DFT results

HgMg4S5 [R3m] was studied in GGA-PBEsol, where its average volume per atom equals 23.1 Å3/atom. Within PET-OMat-S (machine-learned potential), MnN2O6 [Pa-3] (+1% uniaxial strain along [111]) is found to have an average volume per atom of 13.4 Å3/atom. Experimentally, unstrained MnN2O6 (Pa-3) has a volume of 11.85 Å³/atom (diffraction). Within GGA-PBE, ordered Sn0.5Ge0.5O2 [P2_1/c] is found to have an average volume per atom of 11.1 Å3/atom. Within GFN1-xTB (tight binding), Co3PtSi4 [R3] (at 4 GPa) is found to have an average volume per atom of 12.3 Å3/atom. Within r²SCAN, CSi9 [R3m] is found to have an average volume per atom of 18.2 Å3/atom. CSb4Zr4 [I4/mmm] was studied in GGA-PBEsol, where its average volume per atom equals 29.9 Å3/atom. Ge2PbV [R3m] was studied in GGA-PBE (remark: not the ground state), where its average volume per atom equals 22.0 Å3/atom. Within GGA-PBE, fcc titanium (at 2 GPa) is found to have an average volume per atom of 17.1 Å3/atom. In the lab, Ti (P63/mmc) at ambient pressure shows a volume of 17.66 Å³/atom (diffraction). Within r²SCAN, Cd2MgSe3 [P2_1] is found to have an average volume per atom of 28.0 Å3/atom. Within CHGNet 0.3.0+D3(BJ) (machine-learned potential), BiTaTe4 [Pmn2_1] (+1.6% biaxial strain in the (001) plane) is found to have an average volume per atom of 30.2 Å3/atom. Within SevenNet-0 (machine-learned potential), GaGeO6Ta [P4_2nm] (at 7.5 GPa) is found to have an average volume per atom of 10.3 Å3/atom. Pb5C4Ge [R3m] (at 2 GPa) was studied in PW91, where its average volume per atom equals 21.8 Å3/atom. Within r²SCAN, groutite (HMnO2) (started as Pnma) (remark: not the ground state) is found to have an average volume per atom of 8.8 Å3/atom. In the lab, it shows a volume of 8.72 Å³/atom (diffraction). Within ADP (force field), α-tantalum metal is found to have an average volume per atom of 18.0 Å3/atom. In experiments on Ta (Im-3m), the volume is 18.06 Å³/atom (diffraction). Within WC, α-MgH2 [P42/mnm] is found to have an average volume per atom of 10.1 Å3/atom. Experimentally, it has a volume of 10.27 Å³/atom (diffraction). Within PET-MAD-S 1.6 (machine-learned potential), ordered Si0.5Ge2.5N4 [Pm] is found to have an average volume per atom of 12.0 Å3/atom. Within GGA-PBEsol, ordered PbSe0.5Te0.5 [R-3m] is found to have an average volume per atom of 30.6 Å3/atom. Cd2S3Zn [I-4m2] was studied in Stillinger-Weber (force field), where its average volume per atom equals 23.0 Å3/atom. Ca2HfO6Sn [C2/m] was studied in vdW-DF-cx, where its average volume per atom equals 12.9 Å3/atom. Within DFT-LDA, HfO8V2W [Cmmm] (no spin) is found to have an average volume per atom of 10.5 Å3/atom. Gd2Rh3Si5 [Ibam] was studied in PBE+U, where its average volume per atom equals 16.7 Å3/atom. GeSi5W3 [Cm] (+3.6% biaxial strain in the (001) plane) was studied in GGA-PBEsol, where its average volume per atom equals 14.4 Å3/atom. Within r²SCAN, fcc ruthenium metal is found to have an average volume per atom of 13.6 Å3/atom. When Ru (P63/mmc) is measured, the volume is 13.57 Å³/atom (diffraction). Within MACE-MPA-0 (machine-learned potential), Co4CrTi [F-43m] (-1.5% biaxial strain in the (001) plane) is found to have an average volume per atom of 12.1 Å3/atom. Within optB86b-vdW, CoGePd3Si3 [Pm] (at 2 GPa) is found to have an average volume per atom of 14.2 Å3/atom. cubic perovskite caesium cadmium bromide was studied in PET-OMat-S+D3(BJ) (machine-learned potential), where its average volume per atom equals 34.1 Å3/atom. As measured, it has a volume of 30.28 Å³/atom (diffraction). Within SCAN, rock salt zirconium monocarbide [Fm-3m] is found to have an average volume per atom of 13.0 Å3/atom. When it is measured, the volume is 12.98 Å³/atom (298 K, diffraction). Within GFN1-xTB (tight binding), rutile titania (+2.4% biaxial strain in the (110) plane) is found to have an average volume per atom of 9.6 Å3/atom. As measured, unstrained TiO2 (P42/mnm) has a volume of 10.39 Å³/atom (diffraction). CrMn2O4 [C2/c] was studied in r²SCAN, where its average volume per atom equals 10.8 Å3/atom. Within GGA-PBEsol, 4H-copper [P6_3/mmc] is found to have an average volume per atom of 11.5 Å3/atom. Experimentally, Cu (Fm-3m) has a volume of 11.83 Å³/atom (diffraction). Within PBE+D2, diamond cubic tin is found to have an average volume per atom of 34.2 Å3/atom. Experimentally, it has a volume of 34.19 Å³/atom (diffraction). ordered Zr0.5Ti0.5O2 [I-4m2] was studied in r2SCAN+rVV10, where its average volume per atom equals 12.8 Å3/atom.